Simulation summary

Within DFT (r2SCAN), orthorhombic tridymite (silica) (C222$_{1}$) (-1% biaxial strain in the (100) plane) is found to have an energy relative to the unstrained structure of 0.879 meV atom⁻¹ and a mean biaxial stress (tension positive) of -0.966 GPa.
Within hybrid DFT (HSE06), Y$_{4}$S$_{4}$TeSe (C2/m) (remark: without LO-TO splitting) is found to have a top zone-centre optical mode of 321 cm-1.
Within DFT (r2SCAN), HfV2Al2In2 (Imm2) is found to have a crystallographic density D$_{x}$ of 7.715 g/cm3, a ⟨d$_{NN}$⟩ of 2.674 angstrom, a lattice parameter a of 5.290 angstrom, a unit-cell parameter b of 6.801 angstrom, a lattice parameter c of 6.748 angstrom and a mean nearest-neighbour (NN) distance of indium for a coordination number of 9 of 2.795 angstrom.
Within DFT (PBEsol), LaRh$_{2}$NiB (P4/mmm) is found to have a (ρλ)_ab of 33.19 10⁻¹⁶ Ω m², a ρ$_{0λ}$ along c of 58.83 10⁻¹⁶ Ω m², an isotropic Poisson ratio (VRH) of 0.345, a longitudinal wave speed c$_{L}$ in a polycrystal of 5.182 km/s, a transverse acoustic velocity v$_{T}$ in polycrystalline form of 2.518 km/s and a Debye temperature from elastic constants of 345.6 K.
Within r2SCAN+D4, Cd$_{2}$ZnSeTeS (Cc) (remark: doubtful: it includes the strain energy of another functional's geometry) is found to have a ΔH$_{f}$ of -0.72 eV/atom.
Within MGGAC, FePdCu$_{2}$ (P4mm) (-1% uniaxial strain along [100]) is found to have a density of states N(E) averaged over approximately E$_{F}$ ± 0.2 eV of 0.510 states/eV per atom, an average band velocity magnitude at E$_{F}$ of 4.909 10⁵ m/s, a spin polarization near the Fermi level of -43.24 % and a maximum local spin moment of 3.184 μ_B.
CsAgSnCl$_{6}$ (P312) (+6.75% shear strain between [11-20] and [1-100]) was studied in DFT-LDA, where its calculated minimum direct band gap equals 1.437 eV.
HfPd$_{4}$Au (F$\bar{4}$3m) was studied in vdW-DF-C09, where its ΔH$_{f}$ equals -0.45 eV/atom.
Within HSE12, Sn$_{5}$GeSi$_{3}$C (Cm) (-4.5% biaxial strain in the (001) plane) is found to have an atomic volume of 23.2 Å³ per atom.
tantalum tetratelluride (P4/mcc) (+2.25% shear strain between [110] and [001]) was studied in PET-OMat-S (machine-learned potential), where its energy relative to the unstrained structure equals 0.476 meV atom⁻¹ and its τ$_{shear}$ equals 0.212 GPa.
GaSnSbTe$_{4}$ (R3m) was studied in optPBE-vdW, where its density of states N(E) averaged over approximately E$_{F}$ ± 0.2 eV equals 0.409 states/eV per atom.
NbPt (P2/m) was studied in SCAN+rVV10, where its density of states N(E) averaged over approximately E$_{F}$ ± 0.2 eV equals 0.448 states/eV per atom.
Ti$_{3}$MoCuNi (I4/mmm) (+1% biaxial strain in the (110) plane) was studied in EAM (force field) (remark: without LO-TO splitting), where its top zone-centre optical mode equals 284 cm-1.
Al$_{3}$P$_{2}$As (Pmn2$_{1}$) was studied in DFT (PBEsol), where its longitudinal wave speed c$_{L}$ in a polycrystal equals 7.028 km/s, its transverse acoustic velocity v$_{T}$ in polycrystalline form equals 3.926 km/s and its Debye temperature from elastic constants equals 469.8 K.
Ba$_{2}$IrNiO$_{6}$ (Fm$\bar{3}$m) was studied in DFT-LDA, where its net magnetic moment μ equals 0.00 Bohr magnetons per atom.
Within DFT (r2SCAN), Cu$_{4}$SeO (P$\bar{4}$3m) (remark: doubtful: the cell and its end members may not have kept one structure) is found to have a mixing energy relative to Cu$_{2}$O and Cu$_{2}$Se in the Pn$\bar{3}$m structure of -2.643 meV atom⁻¹.
Within DFT (r2SCAN), IrGa$_{2}$ (Immm) is found to have an atomic volume of 16.9 Å³ per atom. Experimentally, IrGa2 (Cmcm) has a volume of 15.32 Å³/atom (diffraction).
Within MACE-MPA-0 (machine-learned potential), Cs$_{2}$KLuCl$_{6}$ (Fm$\bar{3}$m) is found to have an atomic volume of 35.5 Å³ per atom.
Within DFT (r2SCAN), V$_{5}$Ge (Cmmm) (on the lattice of V5Sn) is found to have a minimum optical phonon frequency ω$_{min}$ at the Γ point (imaginary modes negative) of 102.3 cm-1.
Within DFT (PBEsol), ordered AlAs$_{0.4}$Sb$_{0.6}$ (R$\bar{3}$m) (remark: without LO-TO splitting) is found to have a top zone-centre optical mode of 285 cm-1.
In$_{3}$GaAlSb$_{5}$ (R3m) (+1.5% shear strain between [0001] and [1-100]) was studied in PET-OMAD-S (machine-learned potential) (remark: without LO-TO splitting), where its top zone-centre optical mode equals 309 cm-1.
Within PET-OMAD-S (machine-learned potential), InGa$_{2}$BPN$_{3}$ (Cm) (remark: without LO-TO splitting) is found to have a top zone-centre optical mode of 979 cm-1.
Within PET-OMAD-S (machine-learned potential), PbZn$_{3}$Se$_{3}$Te (Pmm2) is found to have a minimum optical phonon frequency ω$_{min}$ at the Γ point (imaginary modes negative) of 12.28 cm-1.
Hf$_{4}$In$_{2}$CO (P$\bar{3}$m1) was studied in hybrid DFT (HSE06), where its calculated band gap equals 0.00 eV.
LaScNiCu (Amm2) (on the lattice of LaYNiCu) was studied in DFT (r2SCAN) (remark: doubtful), where its average band velocity magnitude at E$_{F}$ equals 3.099 10⁵ m/s.
RuCuAl (P4/nmm) was studied in LAK (remark: doubtful: it includes the strain energy of another functional's geometry), where its ΔH$_{f}$ equals -0.31 eV/atom.
Within hybrid DFT (HSE06), Ga$_{4}$TeS$_{3}$Se$_{2}$ (Cm) (remark: doubtful: the cell and its end members may not have kept one structure) is found to have a mixing energy relative to Ga$_{2}$S$_{2}$Se and Ga$_{2}$Te$_{2}$Se in the I41md structure of 4.646 meV atom⁻¹.
Within DFT (r2SCAN), Sr$_{3}$Ca$_{3}$SnS$_{8}$ (R$\bar{3}$m) is found to have an atomic volume of 26.3 Å³ per atom.
MgPd2Al (Fm-3m) was studied in r2SCAN-L, where its calculated band gap equals 0.00 eV.
Within DFT-LDA, ZrGa$_{2}$ (P6/mmm) (remark: without LO-TO splitting) is found to have a top zone-centre optical mode of 310 cm-1.
Cu$_{4}$Ta$_{3}$NbO$_{12}$ (C2) was studied in DFT (PBEsol), where its atomic volume equals 13.8 Å³ per atom.
Ca$_{3}$Pd$_{2}$ (Immm) (on the lattice of Ca3Ag2) was studied in AM05, where its density of states N(E) averaged over approximately E$_{F}$ ± 0.2 eV equals 0.553 states/eV per atom.